Calculated properties

Zr<sub>2</sub>N [P4<sub>2</sub>/mnm] by r2SCAN → mass density 6.74 g/cc, energy relative to competing phases -34 meV per atom, cohesive energy 6.77 eV per atom, density of states at the Fermi level 0.43 per eV per atom
ScNb<sub>4</sub>C<sub>4</sub> (100) surface [I4/m] by r2SCAN → E<sub>surf</sub> 2.40 J/m^2
Tl<sub>2</sub>PbO<sub>4</sub> [Fd-3m] by r2SCAN → heat of formation -0.89 eV per atom
NdRu2B2 [Fddd] by r2SCAN → bulk modulus B 185 GPa
skutterudite Sn3Ir2S3 [R-3] by r2SCAN → atomic volume 21.0 Å^3/atom
Li3SbO4 [P2/c] by r²SCANh → calculated electronic band gap 5.11 eV
YbBr<sub>2</sub> [Fm-3m] by r²SCAN, harmonic → min. optical phonon freq. at Γ (DFT-r2SCAN, neg. if imag.) 79 cm⁻¹, highest zone-centre mode frequency from r²SCAN, neglecting LO–TO splitting 128 cm⁻¹, r2SCAN frequency of the softest cell-doubling mode (imaginary shown as negative) -39 cm⁻¹, softest unstable phonon frequency calculated with the r2SCAN functional (negative, or 0 if there is none) -39 cm⁻¹, r²SCAN maximum phonon frequency ω<sub>max</sub> 146 cm⁻¹
Ho<sub>2</sub>CdTe<sub>4</sub> [Fd-3m] by r2SCAN (remark: 4f moments left out) → total magnetic moment per atom 0.00 μ_B/atom
CaIn<sub>2</sub>O<sub>4</sub> [Fd-3m] by r2SCAN → optical dielectric constant 3.71, lowest optic-mode frequency ω<sub>opt</sub>,min 94 cm⁻¹, maximum zone-center phonon frequency with LO-TO splitting 598 cm⁻¹, 1/ε<sub>∞</sub> − 1/ε_0 0.162
AgMg<sub>2</sub>InS<sub>4</sub> (31-3) surface [Cm] by r²SCAN+rVV10 → E<sub>surf</sub> 0.67 J/m^2
ZnIn<sub>5</sub>S<sub>8</sub> [F-43m] by PBEsol → heat of formation -0.58 eV per atom
Zr<sub>4</sub>GeSi<sub>3</sub> [P2<sub>1</sub>/m] by r2SCAN → bulk modulus B 145 GPa
orthorhombic Sc₃AuN [Imma] by r2SCAN → total magnetic moment per atom 0.00 μ_B/atom
Ba<sub>8</sub>Pt<sub>5</sub> [Amm2] by r2SCAN → average interband ε<sub>2</sub> from 800 to 2500 nm 24.9, ⟨σ<sub>abs</sub>⟩/V over the 700–1350 nm band for a small sphere in H₂O 11.2 μm² per μm³, ⟨σ<sub>abs</sub>⟩/V over the 400–700 nm band for a small sphere in H₂O 19.2 μm² per μm³
MgZn<sub>3</sub>O<sub>4</sub> [Cm] by r2SCAN → static dielectric constant 8.1
Hf2NiGa3 [Cm] by r2SCAN → atomic volume 16.1 Å^3/atom
pyrite-type SnO2 [Pa-3] by HSE06 → calculated minimum vertical gap between the valence and conduction bands 2.79 eV, calculated SOC-corrected band gap 2.68 eV, mass density 7.61 g/cc, energy relative to competing phases 115 meV per atom; vs measured: SnO2 (P42/mnm): band gap 3.6 eV (300 K, optical); SnO2 (tetragonal, P42/mnm): band gap 3.54 eV (300 K), density 6950 kg/m³ (293 K)
Ca<sub>2</sub>Si<sub>2</sub>Sb<sub>3</sub>P (110) surface [C2] by r2SCAN → E<sub>surf</sub> 0.55 J/m^2
Hf<sub>2</sub>TcAl [P4/mmm] by linear response in r²SCAN → electron-phonon interaction constant λ 0.15
GaSiO<sub>3</sub> [P-31m] by r²SCAN, harmonic → min. optical phonon freq. at Γ (DFT-r2SCAN, neg. if imag.) 190 cm⁻¹, highest zone-centre mode frequency from r²SCAN, neglecting LO–TO splitting 828 cm⁻¹, r2SCAN frequency of the softest cell-doubling mode (imaginary shown as negative) 56 cm⁻¹, softest unstable phonon frequency calculated with the r2SCAN functional (negative, or 0 if there is none) 0 cm⁻¹, r²SCAN maximum phonon frequency ω<sub>max</sub> 943 cm⁻¹, phonon DOS centroid (r2SCAN) 489 cm⁻¹
AuAs2 [Pa-3] by r2SCAN → mass density 9.42 g/cc, energy relative to competing phases 41 meV per atom, cohesive energy 3.05 eV per atom, density of states at the Fermi level 0.45 per eV per atom
Sr<sub>5</sub>Al<sub>6</sub> (10-13) surface [P-6m2] by r2SCAN → E<sub>surf</sub> 0.75 J/m^2
Zn<sub>4</sub>SeS<sub>3</sub> [R3m] by an optimally tuned hybrid (PBE-based, with a spin-orbit correction) → calculated optimally tuned hybrid-functional separation between the lowest direct gap and the fundamental gap 0.00 eV
Cu<sub>2</sub>InS<sub>3</sub> [Fdd2] by r²SCAN+rVV10 → atomic volume 19.5 Å^3/atom
Zn<sub>2</sub>TeS [I-42d] by a model fitted to full electron-phonon transport (PBEsol, on bands fitted to HSE06's) → optimized power factor S²σ for electron doping (directional mean, model calibrated on full matrix elements) 5.8 μW/(cm K²)
zinc blende BeTe by r2SCAN → mass density 5.01 g/cc, energy relative to competing phases -465 meV per atom, cohesive energy 3.50 eV per atom; vs measured: density 5.09 g/cm³ (zincblende, calculated (X-ray) density), cohesive energy 661 kJ/mol, or 3.43 eV per atom (heats of formation)
bridgmanite (MgSiO<sub>3</sub>) by r2SCAN → r2SCAN phonon thermal conductivity in the a direction at room temperature from Boltzmann transport theory 14.89 W/mK, component of the lattice thermal conductivity tensor along b at room temperature (DFT-r2SCAN, BTE) 15.96 W/mK, lattice thermal conductivity κ<sub>L</sub> in the c direction at room temperature from the phonon BTE with the r2SCAN functional 16.09 W/mK, thermal-conductivity-weighted median phonon mean free path at room temperature from r2SCAN BTE calculations 46.2 nm, average LTC at room temperature excluding isotope scattering, from r2SCAN Boltzmann transport calculations 15.93 W/mK, four-phonon scattering fraction for heat-carrying modes at room temperature from the Boltzmann transport equation with r2SCAN 7.7 %; vs measured: thermal conductivity 5.1 W/(m K) (polycrystal, 295 K), thermal conductivity 5.1 W/(m K) (perovskite, 300 K, dense body)
CaZn<sub>2</sub>As<sub>2</sub> [P-3m1] by AMSET without the carriers' screening of phonons (r²SCAN's bands fitted to HSE06's, with spin-orbit coupling) → electron mobility at 600 K (AMSET) 85 cm²/(V s), AMSET-calculated power factor (PF) at 600 K, maximised over electron concentration 33.4 μW/(cm K²), AMSET thermopower at n = 10¹⁹ cm⁻³ and T = 600 K -344 uV/K, peak dimensionless figure of merit for electron carriers at 600 K with an assumed phonon thermal conductivity κ<sub>ph</sub> 0.94, AMSET electron mobility along the second-best axis at 600 K 122 cm²/(V s), electron POP scattering rate at 600 K (undoped crystal) 78.6 per ps
SrMg<sub>2</sub>Sb<sub>2</sub> [P-3m1], temperature: 300 by PBEsol → κ<sub>L</sub> in the highest-conductivity direction (BTE, PBEsol, 300 K) 6.49 W/mK, average lattice thermal conductivity of the isotopically pure crystal at room temperature (BTE, PBEsol) 6.53 W/mK, relative contribution of four-phonon processes to the scattering of heat-carrying modes at room temperature, from the Boltzmann transport equation with the PBEsol functional 12.6 %, mean free path at which the normalised cumulative κ<sub>ph</sub> reaches 0.5 at room temperature in PBEsol BTE calculations 34.4 nm, κ<sub>lat</sub> (a axis, 300 K, PBEsol BTE) 6.49 W/mK, BTE-calculated LTC parallel to the b axis at room temperature using the PBEsol functional 6.49 W/mK
PtTeIBr [P21/m] by rev-vdW-DF2 → heat of formation -0.32 eV per atom
Cu2ZnGeTe3S [Cm] by r²SCANh → heat of formation -0.33 eV per atom
wolframite InTaO<sub>4</sub> (010) surface [P2/c] by r2SCAN → E<sub>surf</sub> 0.97 J/m^2